DFT results

Na3BN2 (P21/c), neutral Na vacancy (4-fold site), 24-atom cell by DFT-PBE => calculated maximum gap around the Fermi energy 1.754 eV, calculated HOMO-LUMO gap 0.000 eV
HfO4Sn (Pmn2_1), Bi_Sn, 1 of 4 replaced by DFT-PBE => length of lattice vector a 3.262 angstrom, cell length b 9.811 angstrom, cell length c 4.896 angstrom, mean dopant-site bond length (CN = 6) 2.224 angstrom, atomic volume change ΔΩ/Ω0 3.127 %
ZnTe (F-43m), (110) surface, 4.4 Å film by hybrid DFT (HSE06) => ionization energy 5.94 eV; vs measured: ionisation energy = 5.76 eV ((110) face)
BaO12Sn2Sr3Zr2 (I4mm) by PBE0+D3(BJ) (remark: doubtful: it includes the strain energy of another functional's geometry) => energy of mixing ΔE_mix (reference states: Ba2ZrSnO6 and Sr2ZrSnO6, both in space group P4/mmm) 0.697 meV atom⁻¹
InS4Tl3 (I422) by optB86b-vdW => calculated E_gap 0.00 eV
MgZnSn2O6 (R3) by DFT (LDA) => volume 11.2 A^3/atom
AgAuPdSn(100) (Pmn2_1), film 7.0 angstroms in thickness by PET-OMat-S (machine-learned potential) => surface formation energy 0.64 J m⁻²
Cu2MoTi(100) (Pmn2_1), film 6.6 angstroms in thickness by MACE-MPA-0 (machine-learned potential) => surface formation energy 1.73 J m⁻²
TiGeO4 (Cmmm) by DFT (LDA) (remark: doubtful: it includes the strain energy of another functional's geometry) => ΔEf -2.74 eV per atom
WMoSeTe3 (Pm) by GLLB-SC => calculated E_gap 1.13 eV
zincblende AsGa(110), film 16.0 angstroms in thickness by PET-MAD-S 1.6+D3(BJ) (machine-learned potential) => surface formation energy 0.83 J m⁻²; vs measured: surface energy = 0.86 J/m² (zinc-blende, (110) face)
Pt4S7Se (P3m1), 2D form, 1L by HSE03 => calculated E_gap 2.25 eV
Ca2CuGe (Amm2), Cd substituting for Cu, 16.7% Cd by DFT-PBEsol => length of lattice vector a 4.305 angstrom, cell length b 4.426 angstrom, cell length c 10.33 angstrom, mean dopant-site bond length (CN = 2) 2.710 angstrom, atomic volume change ΔΩ/Ω0 2.187 %
Pb3SnTe4 (Pm-3m), neutral V_Pb, 32-atom simulation cell, with respect to the elemental phases by DFT-PBE (remark: doubtful: it includes the strain energy of another functional's geometry) => defect formation enthalpy ΔHf 1.55 eV
SSeTe2W2 (P3m1), As_Te (site 2 of 2), 1 of 8 replaced by r2SCAN+rVV10 => length of lattice vector a 3.360 angstrom, cell length c 13.57 angstrom, mean dopant-site bond length (CN = 3) 2.548 angstrom, atomic volume change ΔΩ/Ω0 -1.155 %
CoRh(11-20) (P-6m2), film 6.6 angstroms in thickness by MACE-MPA-0 (machine-learned potential) => surface formation energy 2.32 J m⁻²
PdPtSi2 (P2_1/m) by DFT-PBE => mean density of states in a window of roughly ±0.4 eV centred on EF 0.272 states/eV per atom
O8SiSnTiZr (I-4m2) by SevenNet-0 (machine-learned potential) => volume 11.9 A^3/atom
La2AuAgAl6 (Cmm2), In substituting for Al (next to 1 Ag and 4 Al), 1 in 18 by DFT-PBEsol => length of lattice vector a 6.148 angstrom, cell length b 6.160 angstrom, cell length c 10.96 angstrom, mean dopant-site bond length (CN = 5) 2.759 angstrom, atomic volume change ΔΩ/Ω0 1.136 %
Nb, (001)-oriented slab, thickness ~10 Å, Ta replacing the outermost Nb atoms by DFT-PBE => mean density of states in a window of roughly ±0.2 eV centred on EF 0.885 states/eV per atom
AuCrO2(11-20) (R-3m), film 7.6 angstroms in thickness by DFT-PBE => ionization energy 4.35 eV
MoS2Se2Ta (P-6m2), neutral V_Se, supercell size: 24 atoms by optB88-vdW => mean density of states in a window of roughly ±0.4 eV centred on EF 0.478 states/eV per atom
MoC, (11-20) film, about 7 Å thick by DFT-PBE => work function 4.25 eV
TaWC (P3m1) by DFT-PBEsol => volume 12.9 A^3/atom